{"compound": "NbSi", "space_group": "No. 63", "method": "PBEsol+DMFT", "largest long-lived d-shell local moment in the paramagnetic state [Bohr magnetons]": 0.072, "largest instantaneous d-electron local moment [Bohr magnetons]": 1.724, "quasiparticle mass renormalisation": 1.095}
{"compound": "Au₂Cs₂Se₃S", "space_group": "No. 38", "method": "r2SCAN meta-GGA", "reciprocal of the direction-averaged inverse hole effective mass [mₑ]": 1.093}
{"compound": "SnGe6Si", "space_group": "I-4", "system": "+2% biaxial strain in the (001) plane", "method": "SevenNet-0 (machine-learned potential)", "wavenumber of the lowest-lying optical phonon at the Brillouin zone centre (negative if imaginary) [cm-1]": 62.49}
{"compound": "CdZn5S3Te3", "space_group": "P3m1", "method": "PET-OMAD-S (machine-learned potential)", "elastic modulus C44 [GPa]": 17.92, "VRH Poisson's ratio": 0.322, "polycrystalline longitudinal sound velocity [km s⁻¹]": 4.034, "speed of sound (shear waves, polycrystal) [km s⁻¹]": 2.068, "Debye temperature from elastic constants [K]": 237.8}
{"compound": "CuAu₂Ni", "space_group": "No. 47", "method": "vdW-DF2", "formation energy per atom [eV atom⁻¹]": 0.03}
{"compound": "rocksalt stannous selenide", "space_group": "No. 225", "system": "under uniaxial strain of -4.5% in the [111] direction, other dimensions fixed", "method": "HSE06 hybrid DFT", "theoretical bandgap [eV]": 0.00, "experiment": "unstrained SnSe (orthorhombic GeS type, Pnma): band gap = 0.9 eV"}
{"compound": "Sn₂CdPbSe₄", "space_group": "No. 47", "system": "+3.38% shear deformation between [100] and [010]", "method": "DFT-LDA", "strain energy per atom [meV atom⁻¹]": 1.421, "τ [GPa]": 0.567}
{"compound": "TiGaAs", "space_group": "P4/nmm", "method": "r2SCAN+SOC", "formation energy per atom [eV atom⁻¹]": -0.56}
{"compound": "RhAgSe₂", "space_group": "No. 160", "method": "DFT (PBEsol)", "G_H [GPa]": 25.61, "Hill Young's modulus E_H [GPa]": 70.39, "elastic modulus C11 [GPa]": 123.3, "elastic modulus C12 [GPa]": 62.96, "elastic modulus C13 [GPa]": 81.25, "elastic modulus C33 [GPa]": 157.8}
{"compound": "D03-ordered triiron aluminide", "method": "HSE06 hybrid DFT", "total magnetic moment per atom [μB/atom]": 2.12, "experiment": "saturation moment per atom = 1.3 μB"}
{"compound": "Fe5Ga", "space_group": "Cmmm", "system": "+1.6% biaxial strain in the (001) plane, other dimensions held", "method": "PBEsol+DMFT", "largest long-lived d-shell local moment in the paramagnetic state [Bohr magnetons]": 2.287, "largest instantaneous d-electron local moment [Bohr magnetons]": 2.604}
{"compound": "InSc₂N₃", "space_group": "No. 139", "system": "P = 5 GPa", "method": "r2SCAN meta-GGA", "theoretical bandgap [eV]": 0.91}